Calculated properties

NbNiCuAl in F-43m
functional: r²SCAN
atomic volume: 13.5 Å³/atom

nadorite (PbSbO$_2$Cl)
functional: AM05
atomic volume: 18.8 Å³/atom
measured: volume = 18.69 Å³/atom (diffraction)

Hf$_2$AlSi$_2$ in Immm
functional: PET-OMat-S (machine-learned potential)
atomic volume: 16.9 Å³/atom

MgYNi$_2$Ga$_2$ in P-3m1
functional: PBEsol
atomic volume: 16.2 Å³/atom

Y$_3$GaO in Cmcm
functional: HSE06
atomic volume: 21.2 Å³/atom

Pd$_6$Ag$_7$Hg in C2
functional: PBEsol
atomic volume: 15.9 Å³/atom

LiO$_3$ in Imm2
functional: r²SCAN+rVV10
atomic volume: 9.1 Å³/atom
measured: volume = 9.78 Å³/atom (diffraction)

Hf2TaRh3Zn6 in Cmm2
functional: PBEsol
atomic volume: 15.1 Å³/atom

K$_2$MgH$_3$F in Immm
functional: r²SCAN+D4
atomic volume: 15.3 Å³/atom

9R-BaGeO$_3$ in R-3m
functional: PBEsol
atomic volume: 12.9 Å³/atom

RbMoCl6 in R-3m
functional: PBEsol
atomic volume: 27.2 Å³/atom

Ag$_2$CdSiSSe$_3$ in Cm
functional: PET-OMat-S (machine-learned potential)
atomic volume: 25.5 Å³/atom

ordered Cs$_{1.5}$Rb$_{0.5}$CdSnTe$_4$ in P222
functional: HSE06
atomic volume: 40.2 Å³/atom

AlB$_2$AsPSb in Cm
functional: r²SCAN
atomic volume: 17.5 Å³/atom

ScPd$_5$Ag$_2$ in I4/mmm
functional: PBEsol
atomic volume: 15.5 Å³/atom

Mg$_4$CdHgSe$_6$ in P1
functional: HSE06
atomic volume: 27.2 Å³/atom